{"compound": "AsTe2", "system": "(0001) film, about 11 Å thick, with S for the outermost Te", "method": "DFT-HSE06", "calculated band gap [eV]": 0.00}
{"compound": "ordered CdS0.8Se0.2 (11-20) surface", "space_group": "R-3m, rhombohedral", "system": "7.7 Å slab", "method": "TM", "calculated band gap [eV]": 0.41}
{"compound": "Ir2CoPt (11-20) surface", "space_group": "R3m, rhombohedral", "system": "8.1 Å slab", "method": "HISS", "calculated band gap [eV]": 0.00}
{"compound": "Au8In (100) surface", "space_group": "C2/m, monoclinic", "system": "17.2 Å slab", "method": "HSE12s", "calculated band gap [eV]": 0.00}
{"compound": "Li2CaBr4", "space_group": "C2/m, monoclinic", "method": "DFT-PBEsol", "calculated band gap [eV]": 4.60}
{"compound": "AuInTe4", "space_group": "P-1", "method": "optB88-vdW", "calculated band gap [eV]": 0.00}
{"compound": "Ti2Sn3Se10", "space_group": "C2/m, monoclinic", "method": "HSE12", "calculated band gap [eV]": 0.00}
{"compound": "PdCo2Ge2", "space_group": "P4/mbm", "method": "DFT-PBEsol", "calculated band gap [eV]": 0.00}
{"compound": "Pb2O3 (lead sesquioxide)", "space_group": "P21/c, monoclinic", "system": "(001) surface, 14.4 Å slab", "method": "HISS", "calculated band gap [eV]": 2.35}
{"compound": "Tl2HgBr4 (001) surface", "space_group": "C2/m, monoclinic", "system": "22.2 Å slab", "method": "DFT-PBEsol", "calculated band gap [eV]": 1.85}
{"compound": "CdSn3Se4", "space_group": "P4/mmm, tetragonal", "method": "DFT-PBEsol", "calculated band gap [eV]": 0.00}
{"compound": "Rh3Ga", "system": "film with its surfaces parallel to the (111) planes, ~13 Å thick, outermost Ga replaced by Al", "method": "DFT-HSE06", "calculated band gap [eV]": 0.00}
{"compound": "AuInTe2", "space_group": "Pccm", "system": "sheet, 2 layers", "method": "HISS", "calculated band gap [eV]": 2.10}
{"compound": "CsAuSe3 (001) surface", "space_group": "C2/c, monoclinic", "system": "10.6 Å slab", "method": "DFT (LDA)", "calculated band gap [eV]": 1.49}
{"compound": "Ba4CaAg", "space_group": "P4/mmm, tetragonal", "method": "r2SCAN+SOC", "calculated band gap [eV]": 0.00}
{"compound": "VWRu", "system": "film with its surfaces parallel to the (100) planes, approximately 8 Å thick", "method": "vdW-DF3-opt2", "calculated band gap [eV]": 0.00}
{"compound": "Sc4GeS3 (100) surface", "space_group": "I4/mmm, tetragonal", "system": "10.5 Å slab", "method": "DFT-HSE06", "calculated band gap [eV]": 0.00}
{"compound": "Hf2ZnAl3", "space_group": "R-3m, rhombohedral", "method": "DFT-r2SCAN", "calculated band gap [eV]": 0.00}
{"compound": "InGaWO6", "space_group": "P-421m", "method": "DFT-PBEsol", "calculated band gap [eV]": 1.44}
{"compound": "Pb4GeSe5", "space_group": "I4", "method": "HSEsol", "calculated band gap [eV]": 0.92, "experimental value": "Pb4GeSe5 (alloy, Fm-3m): band gap 0.35 eV (300 K)"}
{"compound": "PtSO4", "space_group": "Cmcm", "method": "DFT-HSE06", "calculated band gap [eV]": 1.61}
{"compound": "Ta3WN4", "space_group": "C2", "method": "DFT-r2SCAN", "calculated band gap [eV]": 0.00}
{"compound": "NaGeP", "space_group": "P63mc, hexagonal", "method": "r2SCAN+rVV10", "calculated band gap [eV]": 0.82}
{"compound": "Ca2Ir2In (100) surface", "space_group": "P4/mbm, tetragonal", "system": "10.3 Å slab", "method": "DFT-r2SCAN", "calculated band gap [eV]": 0.00}
{"compound": "FrLiHgSe2", "space_group": "I-4m2, tetragonal", "method": "HSE03", "calculated band gap [eV]": 1.49}
{"compound": "Ba2Ti2PN3", "space_group": "Imma, orthorhombic", "method": "DFT-PBEsol", "calculated band gap [eV]": 0.00}
{"compound": "Pt3Sn", "space_group": "P63/mmc, hexagonal", "method": "DFT-r2SCAN", "calculated band gap [eV]": 0.00}
{"compound": "PdAu2In (100) surface", "space_group": "I-4m2, tetragonal", "system": "6.2 Å slab", "method": "DFT-HSE06", "calculated band gap [eV]": 0.00}
{"compound": "β-strontium cyanamide (10-10) surface", "space_group": "R-3m, rhombohedral", "system": "4.6 Å slab", "method": "HISS", "calculated band gap [eV]": 3.53}
{"compound": "Pd6NiAl2", "system": "(001) film, about 12 Å thick ({110} on the underlying tetragonal axes), with Mg for the outermost Al", "method": "DFT-r2SCAN", "calculated band gap [eV]": 0.00}
{"compound": "Pt5Ni7 (001) surface", "space_group": "C2/m, monoclinic", "system": "16.4 Å slab", "method": "DFT-PBEsol", "calculated band gap [eV]": 0.00}
{"compound": "Rb2VCl3F (100) surface", "space_group": "Immm, orthorhombic", "system": "6.3 Å slab", "method": "HISS", "remark": "not the ground state", "calculated band gap [eV]": 3.43}